Crystal, Space group, System, lab value, Functional, Remark, Result
rock-salt PbTe, No. 225, "(0 0 1) surface plane, 19.7 Å thick", "bulk PbTe (rock salt, Fm-3m): band gap 0.19 eV (4 K, earlier experiment)", PBE, -, calculated E_gap 1.0 eV
ceria (CeO2), -, -, "a = 5.411 Å (fluorite, powder, after six TPR/OSC redox cycles, XRD), density 7.3 g/cm³ (cubic)", PBEsol, -, unit cell dimension a 5.398 Å; mass density 7.269 g/cm^3; mean NN distance 2.337 Å; minimum distance between any two atoms 2.337 Å
RuRh, No. 12, "(0 0 1) surface plane, 13.8 Å thick", -, PBE, -, E_surf 2.5 J m-2
B2 NiAl, -, "(1 1 0) surface plane, 10.1 Å thick", "work function 4.81 eV (CsCl structure (B2), (110) face, photoemission low-energy cutoff)", PBEsol, -, vacuum work function 4.9 eV
ZrCr3Al2C2, No. 156, "vanadium at the Cr position (site 1 of 3), substitution level 1/12", -, SevenNet-0 (machine-learned potential), -, substitution energy E_sub -0.7 eV
In2AlP2As, No. 8, "(0 1 0) surface plane, 10.3 Å thick", -, r2SCAN, -, ionization potential 5.5 eV
MgAl2SiO6, No. 164, "Ga at the Mg position (Ga_Mg), substitution level 1/4", -, PBE+D3(BJ), -, unit cell dimension a 2.948 Å; cell parameter along the c axis 13.48 Å; avg. dopant–NN distance (6 neighbors) 2.001 Å; change in cell volume per atom -0.204 %
GaSBr, No. 59, "2D sheet, 1-layer", -, PET-OMat-S+D3(BJ) (machine-learned potential), -, cleavage energy 0.2 J m-2
Pt2GeSi, P21/m, -, -, RPBE, doubtful: it includes the strain energy of another functional's geometry, ΔH_f -0.5 eV atom⁻¹
Mo2Re, No. 69, -, -, PET-OMAD-S (machine-learned potential), -, min. optical phonon freq. at Γ (imag. as negative) 108.5 cm^-1
BaHCl, -, "slab cut parallel to the (100) plane, thickness ≈ 9 Å, Sr substituted for the outermost Ba", -, HSE06@PBE, -, calculated E_gap 5.1 eV
In2Ga2AlSbAs4, No. 8, -, -, PBE, -, ΔH_f -0.3 eV atom⁻¹
SnSSe, No. 156, "2D sheet, 3-layer-thick film", -, HSEsol, doubtful, ionization potential 6.8 eV
GeSi2, No. 44, "(0 1 0) surface plane, H-capped slab of thickness 17.7 Å", -, PBE, -, centre-to-centre vertical distance between the film's highest and lowest atoms other than hydrogen 15.66 Å; shortest distance between non-H atoms 2.362 Å
Li2Sn5, P4/mbm, "(100) surface, 15.3 Å film", -, PBE+D3(BJ), -, E_surf 0.7 J m-2
In2Al2BAs5, No. 8, "(0 1 0) surface plane, 7.9 Å thick", -, PBEsol+D3(BJ), -, electron affinity χ 4.3 eV
WMoSe3Te, P3m1, -, -, HSE06@PBE, -, calculated largest eigenvalue gap in the neighborhood of the Fermi level 0.929 eV; calculated ε(lowest unoccupied) − ε(highest occupied) 0.929 eV
Li2ZrRh4Bi, No. 166, -, -, PBE, -, average DOS within approximately ±0.4 eV of the Fermi level 0.338 states/eV per atom
ordered NbAs0.5P0.5, No. 44, "Si at the As position (Si_As), substitution level 1/9", -, r2SCAN, -, average DOS within approximately ±0.4 eV of the Fermi level 0.344 states/eV per atom
MnBi2Te4, No. 166, -, volume 31.69 Å³/atom (diffraction), PBE+D3(BJ), -, volume 31 Å³ per atom
HfZrCN, No. 160, "neutral C vacancy defect (Vac_C), 28 atoms per supercell, pure elements as reference", -, PBEsol, -, energy of formation 1.7 eV
CdGeHf2Cl12, R-3m, -, -, LDA, doubtful, electron effective mass m* 2.35 m_0
Hf2S2SeTe, No. 156, "Sc at the Hf position (Sc_Hf) (3-fold site), 25% Sc doping", -, PBEsol, "doubtful: the average over energy may be far from the value at the Fermi level itself, and can even change the other way", average DOS within approximately ±0.4 eV of the Fermi level 0.174 states/eV per atom
HfSSe, P2/m, "sheet, 1 layer", -, PBEsol, -, ionization potential 5.7 eV
Sn2Ge2Se5S3, -, 2D sheet, -, PBEsol, doubtful, electron affinity χ 5.7 eV
LiScTe4, No. 14, "(0 0 1) surface plane, 10.4 Å thick", -, PBEsol, -, electron affinity χ 4.5 eV
Li3N-type Na3N, -, -, -, PBEsol, -, average DOS within approximately ±0.4 eV of the Fermi level 0.143 states/eV per atom
ordered Cd0.5Hg0.5Se, No. 31, "(1 1 0) surface plane, 11.4 Å thick", -, PBE, -, ionization potential 5.5 eV
PbSnTe2, No. 123, "(1 1 0) surface plane, 9.6 Å thick", -, r2SCAN, -, electron affinity χ 3.7 eV
Bi2Te3, No. 166, "2D sheet, 2-layer-thick film", Bi2Te3 (R-3m): ionisation energy 5.3 eV (photoemission threshold), PBE+D3, -, ionization potential 5.0 eV
ZrSnS2Se2, -, "neutral S-on-Se antisite (S_Se) in a sheet, 36 atoms per supercell, pure elements as reference", -, r2SCAN, doubtful: it includes the strain energy of another functional's geometry, energy of formation -0.2 eV
PtPdSi2, No. 31, "(0 1 0) surface plane, 11.1 Å thick", -, PBEsol, -, vacuum work function 4.9 eV